Simulation summary

With DFT-PBE, we obtain for a (100) thin film of tin dioxide (SnO2) (slab thickness of about 7 Å) an E_vac − E_CBM of 6.44 eV.
With DFT-HSE06, we obtain for an isolated sheet of Hf1 S1 Se1 (remark: doubtful) an E_vac − E_CBM of 4.81 eV.
With DFT-PBEsol, we obtain for a (100) thin film of hafnium oxide (HfO2) (t ≈ 9 Å, outermost Hf atoms replaced with Zr) an E_vac − E_CBM of 2.06 eV.
With PBE+D4, we obtain for K1 Na1 Te1(001) surface (Pnma, No. 62) (slab thickness = 14.1 Å) an E_vac − E_CBM of 1.81 eV.
Calculations on Al1 B1 N2(11-20) surface (R3m, No. 160) (slab thickness = 5.7 Å) with rev-vdW-DF2 yield an E_vac − E_CBM of 3.03 eV.
Calculations on an isolated sheet of Ge2 Sb2 Se5 (P-3m1, No. 164) (2-layer stack) with DFT (LDA) yield an E_vac − E_CBM of 5.03 eV.
With DFT-PBE, we obtain for As1 In4 P2 Sb1(010) surface (Cm, No. 8) (slab thickness = 6.6 Å) an E_vac − E_CBM of 4.41 eV.
With WC, we obtain for the (001) surface of thenardite (Na2SO4) (Fddd) (15.4 Å film) an E_vac − E_CBM of 1.78 eV.
With HSE06@PBE, we obtain for Hf1 O4 Zr1(010) surface (P2_1/m, No. 11) (slab thickness = 5.2 Å) an E_vac − E_CBM of 1.90 eV.
Experimentally, KCl (Fm-3m) has an electron affinity of 0.6 eV (published photoelectric threshold minus luminescence-excitation gap). Calculations on a (110)-oriented surface of potassium chloride (KCl) (slab thickness = 11.3 Å) with DFT-PBE yield an E_vac − E_CBM of 1.48 eV.
Calculations on an isolated sheet of hafnium diselenide (HfSe2) (P6_3/mmc, No. 194) (4-layer stack) with DFT-r2SCAN (remark: doubtful: the cell may not be fully relaxed) yield an E_vac − E_CBM of 5.66 eV.
With DFT-r2SCAN, we obtain for Ga1 In1 S3(010) surface (Cm, No. 8) (slab thickness = 7.7 Å) an E_vac − E_CBM of 4.30 eV.
With DFT (LDA), we obtain for Bi1 Ga1 In1 Sb1(11-20) surface (R3m, No. 160) (slab thickness = 9.1 Å) an E_vac − E_CBM of 3.93 eV.
With DFT-PBE, we obtain for Y2Si3N4O3 melilite(100) surface (slab thickness = 11.4 Å) an E_vac − E_CBM of 2.89 eV.
With DFT-PBEsol, we obtain for lonsdaleite germanium(10-10) surface (d_slab = 3.5 Å, hydrogen termination) an E_vac − E_CBM of 3.40 eV.
Calculations on Pb1 S1 Sn1 Te1(11-20) surface (R3m, No. 160) (slab thickness = 6.6 Å) with HSE06@PBE yield an E_vac − E_CBM of 3.91 eV.
Calculations on Ge5 S1 Te4(010) surface (Cm, No. 8) (slab thickness = 8.2 Å) with DFT-PBEsol yield an E_vac − E_CBM of 4.10 eV.
With PBE+D3(BJ), we obtain for zinc-blende aluminum phosphide(110) surface (F-43m, No. 216) (slab thickness = 7.8 Å) an E_vac − E_CBM of 4.22 eV.
Calculations on the (11-20) surface of CaMg2Bi2 (P-3m1) (7.1 Å film) with DFT-PBEsol yield an E_vac − E_CBM of 3.87 eV.
With PBE+D3(BJ), we obtain for an isolated sheet of P-gold(I) bromide (2-layer stack) an E_vac − E_CBM of 3.68 eV.
With DFT-r2SCAN, we obtain for N3 Sc2 Y1(010) surface (C2/m, No. 12) (slab thickness = 9.9 Å) an E_vac − E_CBM of 2.01 eV.
Calculations on Mg1 Se3 Zn2(11-20) surface (P3m1, No. 156) (slab thickness = 6.1 Å) with DFT-HSE06 yield an E_vac − E_CBM of 3.19 eV.
With DFT-PBE, we obtain for As2 Ba1 Ga2(010) surface (P2_1/c, No. 14) (slab thickness = 10.1 Å) an E_vac − E_CBM of 3.44 eV.
With DFT-PBE, we obtain for Al1 Ga1 N2(010) surface (Pmc2_1, No. 26) (slab thickness = 16.3 Å) an E_vac − E_CBM of 3.40 eV.